DFT results

formula, space group, system, method, result, experimental value
C54 TiSi₂ (001), Fddd, 10.7 Å film, DFT-PBE, work function 3.7 eV, TiSi2 (Fddd): work function 3.95 eV
c-BP, -, -, GW (G0W0 from PBE), calculated band gap Eg 1.9 eV, "band gap 2.2 eV (powder, optical spectroscopy)"